Simulation summary

Crystal; Space group; Case; Functional; Remark; Result; experiment
Co2ZnGe; Fm-3m; -; DFT-PBEsol; -; "lattice constant a 5.665 Å; density 9.348 g/cm³; mean distance to the nearest neighbour 2.453 Å; shortest distance between two atoms 2.453 Å"; a = 5.74 Å (MnCu2Al type)
Li2SiO3; Cmc21; (110) surface, 4.7 Å film; DFT (r2SCAN); -; electron affinity 1.4 eV; -
KO3Cl; -; (010) film, about 8 Å thick; HSE06@PBE; -; theoretical band gap 6.8 eV; -
La4Pb3; I-43d; -; rev-vdW-DF2; -; density of states within about 0.4 eV of the Fermi level 0.689 states/eV per atom; -
AgAsCa; P31m, No. 157; neutral Ca monovacancy, 27-atom cell, μi = μi(pure element); PET-OMat-S (machine-learned potential); -; formation energy 3.3 eV; -
LiNaNbO6Ta; C2, No. 5; -; SevenNet-l3i5 (machine-learned potential); -; formation energy -2.5 eV per atom; -
η2-AlCu; -; Sn atom occupying an Al lattice site (next to 6 Al and 6 Cu), 10% Sn substitution; DFT (r2SCAN); -; density of states within about 0.4 eV of the Fermi level 0.219 states/eV per atom; -
CuPt-ordered In2PAs; R3m; -; PBE+D3(BJ); doubtful: it includes the strain energy of another functional's geometry; formation energy -0.2 eV per atom; -
BiSbSe2; P3m1, No. 156; neutral Se-on-Bi antisite defect (site 2 of 3), 36-atom supercell; PBE0; doubtful: the step to a band edge, which was taken from another method's bands, may not hold here; theoretical gap between filled and empty levels 0.000 eV; -
alpha-quartz silicon dioxide(0001) slab; -; film 9.1 angstroms in thickness; PBE+D3(BJ); -; ionization potential 8.4 eV; SiO2 (amorphous): ionisation energy = 9.4 eV
NbSe2TaTe2; P-6m2, No. 187; In atom occupying a Nb lattice site, 25% In substitution; DFT-PBE; -; density of states within about 0.4 eV of the Fermi level 0.676 states/eV per atom; -
altaite (lead(II) telluride); -; (001) surface, film 9.6 angstroms in thickness; DFT (LDA); doubtful: it includes the strain energy of another functional's geometry; surface energy 0.3 J/m²; -
palladium diselenide(010) slab; Pa-3, No. 205; film 6.3 angstroms in thickness; DFT-PBE; -; work function 5.1 eV; PdSe2 (puckered pentagonal layered, Pbca): work function = 4.88 eV (film, 20 layers, Kelvin probe force microscopy)
C2GeSi3; Imm2, No. 44; -; PET-OMAD-S (machine-learned potential); -; "shear modulus (Hill average) 106.7 GPa; Young's modulus (Hill average) 259.4 GPa"; -
AuS2Y(11-20) slab; P3m1, No. 156; film 11.0 angstroms in thickness; PBEsol0; doubtful: the cells may differ in a second way, such as a distortion that only some of them made, so their differences needn't come from the stated change; theoretical smallest direct gap 2.345 eV; -
molybdenum ditelluride; -; sheet; DFT (r2SCAN); -; electron affinity 3.9 eV; -
cubic indium(III) nitride(110) slab; -; film 16.1 angstroms in thickness; AM05; -; surface energy 1.4 J/m²; -
molybdenum mononitride; -; (11-20) film, ca. 9 Å thick, outermost molybdenum exchanged for titanium; DFT-PBEsol; -; "density of states within about 0.2 eV of the Fermi level 0.457 states/eV per atom; spin polarisation near the Fermi level 17.63 %; largest spin moment on one atom 0.364 μB"; -
BiSb3Se2Te4; Cm, No. 8; -; PET-OMat-S+D3(BJ) (machine-learned potential); -; lowest optical phonon at the zone centre (negative if imaginary) 42.23 cm⁻¹; -
Ge2TeSe; -; sheet; PET-OMAD-S (machine-learned potential); -; formation energy -0.1 eV per atom; -
C11b niobium disilicide(001) slab; -; film 16.4 angstroms in thickness; DFT-PBEsol; -; surface energy 1.9 J/m²; -
Ta2W; P4/mmm, No. 123; -; MACE-MPA-0 (machine-learned potential); -; volume 18 Å³ per atom; -
Al2NP(11-20) slab; P3m1, No. 156; film 3.5 angstroms in thickness; PBE+D3(BJ); -; electron affinity 3.1 eV; -
CuFeO3Sr(010) slab; Amm2, No. 38; film 3.9 angstroms in thickness; DFT-PBEsol; -; net magnetic moment 0.6 μB per atom; -
NbSSe; P-6m2, No. 187; Te atom occupying a Se lattice site, 1/8 substitution; PBE+D3(BJ); -; "lattice constant a 3.365 Å; lattice constant c 12.34 Å; mean distance from the doped site to its 3 nearest neighbours 2.785 Å; change in volume per atom 1.265 %"; -
tetraindium tritelluride; R-3m, No. 166; neutral interstitial O, 28-atom supercell; DFT (r2SCAN); -; largest shift of a host atom 0.768 Å; -
Sc2InAlN4; C2/m; Pb substituting for Sc, 1 in 8; DFT-PBE; -; "lattice constant a 10.48 Å; lattice constant b 3.204 Å; lattice constant c 5.575 Å; mean distance from the doped site to its 6 nearest neighbours 2.413 Å; change in volume per atom 2.949 %"; -
RbCdCl3; Pm-3m; -; HSE06@PBE; -; theoretical band gap 3.2 eV; -
Ba2Mg; I4/mcm, No. 140; -; DFT-PBEsol; -; formation energy 0.0 eV per atom; -
GeN8Si2Sn3; Pm, No. 6; -; GLLB-SC; doubtful; hole mass (harmonic mean over directions) 1.902 m_e; -
Al6As4PSb; Cm, No. 8; -; DFT-PBE; -; formation energy -0.4 eV per atom; -
1T-chromium ditelluride; -; sheet, layer number N = 1; optB88-vdW; doubtful: it includes the strain energy of another functional's geometry; formation energy 0.0 eV per atom; -